Within PET-MAD-S 1.6 (machine-learned potential), InAuNb (P63/mmc) is found to have a lowest zone-centre optic mode frequency (negative when imaginary) of 46.27 cm⁻¹.
Within GFN1-xTB (tight binding), SnSi5N8 (Pm) (+6.75% shear strain between [010] and [001]) (remark: doubtful) is found to have an electron band mass of 1.17 mₑ.
Within DFT-r2SCAN, AlGaInScAs4 (Pm) (at 2 GPa) is found to have a calculated bandgap energy of 1.1 eV.
Cs3AlF6 (I4/m) was studied in PET-MAD-S 1.6 (machine-learned potential), where its V/N equals 20 Å³ per atom. In experiments on Cs3AlF6 (Fm-3m), the volume is 20.26 Å³/atom (diffraction).
LiZnCl3 (Cmc21) was studied in rev-vdW-DF2, where its hole eff. mass (directional harmonic avg.) equals 1.311 mₑ.
alpha-quartz SiO2 was studied in CHGNet 0.3.0 (machine-learned potential), where its relative total energy (P41212 phase taken as zero) equals 13.34 meV per atom.
Within DFT-PBEsol, Zn3Mg3Ni4Sr2 (Cmmm) is found to have a near-Fermi-level density of states (DOS, window half-width ≈ 0.4 eV) of 0.496 states/eV per atom.
AlGaCu2S4 (C2) was studied in DFT-r2SCAN, where its V/N equals 18 Å³ per atom.
Within rVV10, CuPd4Pt3 (I4/mmm) (at 15 GPa) is found to have a near-Fermi-level density of states (DOS, window half-width ≈ 0.2 eV) of 1.373 states/eV per atom.
AlZnSbSe (R3m) was studied in PET-OMat-S (machine-learned potential), where its ΔHf equals -0.4 eV atom⁻¹.
Within DFT-PBEsol, SnGaInPt3La3 (Pm) is found to have a near-Fermi-level density of states (DOS, window half-width ≈ 0.2 eV) of 0.597 states/eV per atom.
Within TASK, NiUSr2O6 (Fm-3m) is found to have a total magnetic moment per atom of 0.2 μB/atom.
Zn2SiO4 (I-42d) (-3% uniaxial strain along [001], other dimensions held) was studied in DFT-PBEsol (remark: without LO-TO splitting), where its highest Γ-point phonon frequency equals 940 cm⁻¹.
Within DFT-HSE06, Ag6SbNbS8 (P-4m2) is found to have a V/N of 31 Å³ per atom.
Au2KAs (Cmcm) was studied in HLE16, where its calculated Eg (direct) equals 1.268 eV.
Zr5BSn3 (P63/mcm) was studied in BEEF-vdW, where its near-Fermi-level density of states (DOS, window half-width ≈ 0.4 eV) equals 0.605 states/eV per atom.
Within WC, Al5Co4Mo (P4/mmm) is found to have a near-Fermi-level density of states (DOS, window half-width ≈ 0.2 eV) of 0.654 states/eV per atom.
C10H18Br2N4S2Sn (P-1) (at 1.5 GPa) was studied in r²SCAN+D3(BJ), where its V/N equals 10 Å³ per atom. Measurements on C10H18Br2N4S2Sn (P-1) at ambient pressure find a volume of 11.75 Å³/atom (293 K, diffraction).
Within DFT-r2SCAN, GaZn2AgSe4 (I-42m) is found to have a V/N of 24 Å³ per atom.
Within rSCAN, hexagonal NbB2 (+3.6% biaxial strain in the (10-10) plane, other dimensions held) is found to have a calculated bandgap energy of 0.0 eV. Measurements on unstrained NbB2 (P6/mmm) find a band gap of 0 eV (a metal, no gap).
Within DFT-HSE06, SrCaFeN2 (C2/m) (-0.75% uniaxial strain along [100]) is found to have a calculated Eg (direct) of 2.227 eV, a maximum local spin moment of 3.220 Bohr magnetons, a strain energy Es of 0.153 meV per atom and a uniaxial stress (tension positive) of -0.309 GPa.
Hg3MgSe2Te2 (Cmm2) was studied in DFT-r2SCAN, where its ΔHf equals -0.5 eV atom⁻¹.
Within DFT-PBEsol, Ag2Se3 (Immm) is found to have a ΔHf of 0.1 eV atom⁻¹.
CuCsC2 (P4/mmm) (on the lattice of RbCuC2) was studied in r²SCAN+D3(BJ), where its hole eff. mass (directional harmonic avg.) equals 0.663 mₑ.